Ag2As3CuSr3 [R32, no. 155], -2% biaxial strain in the (10-10) plane / PBEsol / min. optical phonon freq. at Γ (imag. as negative) 69.35 cm⁻¹
ordered Zr0.5Ti1.5PbO2 [Amm2, no. 38] / HSE06 / magnetic moment 0.3 Bohr magnetons per atom
AuRuScZr [P4mm, no. 99], on the lattice of ScZrRuRh / HSE12 / computed band gap 0.0 eV
Al4CO4 [Cmc21], +1% biaxial strain in the (001) plane, other dimensions held / r2SCAN / static dielectric constant κ 6
β-Si3N4 [P63/m] / r2SCAN / ΔHf -1.3 eV atom⁻¹ [experiment: formation enthalpy = -828 kJ/mol (powder, 298.15 K, fluorine combustion calorimetry)]
AlMn2Pd9 [P-3m1, no. 164] / rVV10 / density of states within about 0.4 eV of the Fermi energy 0.861 states/eV per atom / degree of spin polarisation around EF 3.12 % / maximum local spin moment 3.764 Bohr magnetons
CCl2La2 [P-3m1, no. 164], on the lattice of Gd2CCl2 / LDA+U (remark: doubtful: the gap is so narrow that the bands may be crossed or inverted) / computed band gap 0.1 eV
AlSe3Sn [P-31m, no. 162] / HSE12s / computed band gap 1.0 eV
LaYW2N6 [Amm2] / HSE06 / computed min. direct gap 2.338 eV
BeAg2TiSe4 [I-4], at 1 GPa / HSE06 / computed min. direct gap 2.330 eV
Ca6S8Sn [Fm-3m, no. 225] / PBEsol / min. optical phonon freq. at Γ (imag. as negative) 94.93 cm⁻¹ / refractive index difference ne − no 0.000
Cd2RaSb2 [P-3m1, no. 164], at 6 GPa / HISS+SOC / computed min. direct gap 0.846 eV
KNa2SbO4 [I-42m] / PET-OMAD-S (machine-learned potential) / stiffness matrix element C44 18.06 GPa / ν_VRH 0.318 / polycrystalline longitudinal sound velocity 4.044 km s⁻¹ / transverse sound velocity vt of the polycrystalline aggregate 2.088 km s⁻¹ / Debye temperature ΘD from the average sound velocity 273.8 K
Al2NiPt [Fm-3m, no. 225] / GAM / volume 13 Å3/atom
S3SeTe2Zn6 [P3m1, no. 156] / PBEsol / volume 22 Å3/atom
HfPt2 [Cmcm] / r2SCAN / volume 17 Å3/atom
C4Hf2NbTi [Pmm2, no. 25] / r2SCAN / density of states within about 0.2 eV of the Fermi energy 0.218 states/eV per atom
NaKInGaF6 [F-43m] / PBEsol (remark: doubtful: the cell and its end members may not have kept one structure) / E_mix (ref. NaIn2GaF6 and NaK2GaF6, both Fm-3m) -0.850 meV per atom
Al6HfY [P-6m2, no. 187] / PBEsol / electrical resistivity at 300 K 64 μΩ cm
CsI6LaNa2 [R3, no. 146] / SCAN+rVV10 / ΔHf -1.8 eV atom⁻¹
BeCdSe2 [Pmc21, no. 26] / PET-OMAD-S (machine-learned potential) / ΔHf -0.6 eV atom⁻¹
F6NbZn [P312, no. 149] / r2SCAN (remark: doubtful: a missing or small moment may come from starting with too little spin, or none; without LO-TO splitting) / maximum zone-center phonon frequency (no LO-TO splitting) 615 cm⁻¹
CGeV2 [P63/mmc, no. 194], at 3 GPa / LDA / density of states within about 0.2 eV of the Fermi energy 0.627 states/eV per atom
IrMoPtW [Pmmm, no. 47] / LDA / ΔHf -0.3 eV atom⁻¹
NaO2Sb [C2/c, no. 15] / r2SCAN+D3(BJ)-ATM (remark: doubtful: it includes the strain energy of another functional's geometry) / ΔHf -1.6 eV atom⁻¹
GaHgI [P3m1, no. 156] / HSE06 / computed min. direct gap 1.906 eV
hexagonal Gd2O3 [P-3m1], -2.4% biaxial strain in the (10-10) plane / HISS / volume 14 Å3/atom [experiment: unstrained Gd2O3 (Ia-3): volume = 15.70 Å³/atom (diffraction)]
Au3In [Pmmn, no. 59], -3% uniaxial strain along [001] / r2SCAN / density of states within about 0.2 eV of the Fermi energy 0.310 states/eV per atom
CaCu2Se2 [P-3m1, no. 164] / SevenNet-0 (machine-learned potential) (remark: without LO-TO splitting) / maximum zone-center phonon frequency (no LO-TO splitting) 191 cm⁻¹
β′-MoO3 [P21/c, no. 14], -2% biaxial strain in the (001) plane / DD-r2SCANH / computed min. direct gap 3.084 eV [experiment: MoO3 (orthorhombic alpha-MoO3, Pnma): smallest direct gap = 3.2 eV (nanostructure, diffuse reflectance spectroscopy)]
moganite (O2Si), +3% biaxial strain in the (100) plane / non-SCC DFTB (tight binding) (remark: doubtful) / volume 13 Å3/atom [experiment: unstrained O2Si (C2/c): volume = 12.67 Å³/atom (298 K, diffraction)]
2H-S2W, at 1.5 GPa / MACE-MPA-0+D3(BJ) (machine-learned potential) / volume 17 Å3/atom [experiment: S2W (P63/mmc) at ambient pressure: volume = 17.68 Å³/atom (diffraction)]